First-principles data

Formula; Space group; Case; Theory; Calculated min. direct gap [eV]; expt.
sodium thioarsenate (Na3AsS4); I-43m; (001) surface, 14.0 Å slab; DFT (LDA); 1.501; -
defect stannite ZnIn2Se4; I-42m; (101) surface, 10.5 Å film; PBE+D3(BJ); 1.044; ZnIn2Se4 (I-42m): band gap 1.82 eV (film, 293 K, optical absorption)
CdSnTe2; R-3m; (11-20) surface, 4.4 Å slab; DFT-PBEsol; 1.238; -
tantalum pentoxide (Ta2O5); Cmmm; (010) surface, 6.5 Å slab; DFT-PBEsol; 2.914; bulk Ta2O5 (Amm2): band gap 4.0 eV (powder, diffuse reflectance)
BaBiClO2; Cmcm; -; DFT (LDA); 3.295; band gap 3.71 eV (powder, UV-vis diffuse reflectance)
SnSi5; Imm2; (010) surface, 11.9 Å film, hydrogen-capped; DFT-HSE06; 1.220; -
BaO3Sr2; P-3m1; (10-10) surface, 6.4 Å slab; HSE06@PBE; 1.785; -
AlGaInP3; C2221; (110) surface, 15.9 Å slab; DFT-PBE; 1.011; -
Sn2S3Se; Pm; sheet, 1 layer; PBE+D3(BJ); 1.145; -
ReS4Ta; Pm; sheet, 1 monolayer; DFT (LDA); 1.599; -
GeSi; Ama2; -; HSE06@PBE; 1.034; -
Ge3Si2Sn; I-4m2; -; HSE06@PBE; 0.809; -
chalcopyrite lithium indium telluride; I-42d; (110) surface, 4.6 Å slab; HSE06@PBE; 2.446; bulk LiInTe2 (chalcopyrite, I-42d): band gap 1.46 eV
CdHgS2; R3m; -; HSE06@PBE; 1.079; -
Bi3SbSe3Te3; Pm; sheet, thickness of 2 layers; PBE+D3; 0.558; -
Ge2S5Sc2; P-3m1; sheet, 1 monolayer; rev-vdW-DF2; 1.060; -
AsIn4P3; Cm; (010) surface, 4.2 Å slab; HSE06@PBE; 2.619; -
CdS2Zn; P3m1; -; RPBE; 1.588; -
1T-hafnium disulfide; -; sheet, thickness of 3 layers; HSE06@PBE; 2.935; -
ClFHNa; R3m; (11-20) surface, 8.1 Å slab; PBE0@PBE; 7.053; -
stishovite (silica); P42/mnm; (110) surface, 11.9 Å slab; HSE06@PBE; 5.983; bulk SiO2 (P42/mnm): optical gap 8.75 eV (single crystal, 290 K, optical absorption threshold)
calcium sulfate (CaSO4); F-43m; (110) surface, 6.0 Å slab; HSE06@PBE; 6.826; -
AlO6ScY2; -; (11-20) film, thickness of about 8 Å, with substitution of the outermost O by Se; HSEsol; 3.770; -
CsKF2; P4/mmm; (110) surface, 8.8 Å film; HSE06@PBE; 6.225; -
GeO4Si; P21; (001) surface, 7.0 Å slab; HSE06@PBE; 4.661; -
alumina (Al2O3); R3m; (11-20) surface, 7.5 Å slab; HSE06@PBE; 5.161; bulk Al2O3 (hR10, R-3c): band gap 8.7 eV (ceramic, >99% purity)
O6SnSr2Ti; I4/m; (100) surface, 11.2 Å slab; DFT-PBE; 2.649; -
wurtzite magnesium oxide; -; -; DFT-HSE06; 5.082; MgO (Fm-3m): band gap 8.0 eV (probably optical gap)
Al2As3Ga; -; (100) film, t_film ≈ 8 Å, surface ∥ parent {110}_cubic; DFT-PBEsol; 1.635; -
SSeZr; P3m1; sheet, 1 monolayer; HSE06@PBE; 2.318; -
HZO (HfZrO4); Cmmm; (010) surface, 13.8 Å slab; HSE06@PBE; 5.484; -
AlInSb2; R3m; -; HSE06@PBE; 1.263; -